Calculated properties

With DFT-r2SCAN, we obtain for tetragonal MoTiAu₂O₆ [P4/mmm] a volume of 11.8 Å³/atom.
Calculations on zincblende magnesium sulphide with SCAN yield a volume of 22.4 Å³/atom. Experiment gives MgS (Fm-3m) a volume of 17.61 Å³/atom (diffraction).